Computed values

formula	symmetry	case	functional	theoretical bandgap [eV]	lab value
tetragonal ordered Mg0.5Zn0.5O	P-4m2, tetragonal	-1.2% biaxial strain in the (001) plane	PBEsol	1.9	Mg0.5Zn0.5O (alloy): band gap 4.5 eV (film, metastable solid solution)
MnBr2	-	nanosheet, +1% biaxial strain in its plane	PBE	1.7	-
rhombohedral Ag2I3	R-3c, rhombohedral	at 8 GPa	LDA	0.0	-
rhombohedral Ti2CN	R-3m, rhombohedral	+2.25% biaxial strain in the (0001) plane	LDA	0.0	-
orthorhombic ordered ZnS0.5Se0.5	Pmn21, orthorhombic	+1.6% biaxial strain in the (010) plane	r2SCAN	2.1	-
ScBN2	P-6m2	-	rVV10	0.0	-
orthorhombic BeBrCl	Pbam, orthorhombic	-3% uniaxial strain along [001], other dimensions held	HSE06@PBE	6.8	-
rhombohedral CrV3O6	R3m, rhombohedral	-	PBEsol+U	0.0	-
LiF	Fm-3m	-0.5% uniaxial strain along [001]	GW (G0W0 from PBE)	13.3	unstrained LiF (Fm-3m): band gap 13.6 eV (direct)
trigonal HfSnS2Se2	P3m1, trigonal	-	PBE0@PBE	2.0	-
tetragonal LaPd2Si2	I4/mmm, tetragonal	-	MS2	0.0	band gap 0 eV (a metal, no gap)
trigonal ordered Ga0.5Al0.5N	P3m1, trigonal	-	optB86b-vdW	2.8	-
orthorhombic ordered Ta0.75Nb0.25C	Pmmm, orthorhombic	-	LAK	0.0	-
zinc-blende BP	F-43m	-	GW (G0W0 from PBE)	1.9	band gap 2.0 eV (zinc blende)
InGa3N4	P3m1	-1% uniaxial strain along [0001]	PBE+D4	0.8	In0.25Ga0.75N (alloy, wurtzite, P63mc): band gap 2.71 eV (film, spectroscopic ellipsometry)
tetragonal Y2AgGa	P4/mmm, tetragonal	at 1.5 GPa	LAK	0.0	-